Computed values

Within PET-OMat-S (machine-learned potential), Ti2N (space group R-3m) (on the lattice of Mo2N) (remark: without LO-TO splitting) is found to have an ω_max(Γ) of 633 1/cm.
Within PBEsol, Pt2Mo-type VNi2 (space group Immm) (-2.4% biaxial strain in the (001) plane) is found to have a mean density of states in a window of roughly ±0.2 eV centred on EF of 0.781 states/eV per atom, a mean magnitude of the group velocity on the Fermi surface of 3.708 10⁵ m/s, an elastic strain energy of 18.89 meV atom⁻¹ and a direction-averaged in-plane stress σip (positive for tension) of -11.93 GPa.
CaAg2GeCl6 (space group R3, no. 146) was studied in r2SCAN (remark: doubtful), where its hole eff. mass (directional harmonic avg.) equals 2.070 m₀.
ordered Ga0.5Al0.5P0.25Sb0.75 (space group Amm2, no. 38) was studied in PBEsol, where its ΘD (elastic) equals 292.9 K.
RhZrAs (space group F-43m, no. 216) was studied in M08-HX, where its theoretical smallest direct gap equals 4.267 eV.
Within PBEsol, Rb2Cs2OBr2 (space group I4/mmm, no. 139) is found to have a V/N of 37.8 Å³/atom.
cadmium gallium oxide (CdGa2O4) (space group Fd-3m, no. 227) (on the lattice of ZnGa2O4) was studied in HSE06, where its theoretical electronic band gap equals 4.03 eV. When unstrained CdGa2O4 (Fd-3m) is measured, the band gap is 3.5 eV (powder, diffuse reflectance).
Within r2SCAN+SOC, Ni2PtIrSi2 (space group P4mm, no. 99) is found to have a mean density of states in a window of roughly ±0.2 eV centred on EF of 0.427 states/eV per atom.